DFT results

Compound	Space group	Theory	Mean atomic volume [Å³ per atom]	expt.
NiSn intermetallic	P6₃/mmc	r2SCAN	17.0	volume = 18.18 Å³/atom (diffraction)
niobium germanide NbGe₂	P6₂22	r2SCAN	16.2	-
LuHfPt2SnBi	P-4m2	r2SCAN	22.7	-
Na₁₀Cu₅Ti₄GeO₂₀	C2/m	r2SCAN+U	10.6	-
strontium titanium oxide Sr₂Ti₂O₅	P4/mmm	r2SCAN	13.2	-
MgSb₂O₄	P4₂/mbc	r2SCAN+rVV10	15.1	-
Y3InRh4O12	Pm	r2SCAN	11.3	-
K2SnNb3O9	P3m1	r2SCAN	13.1	-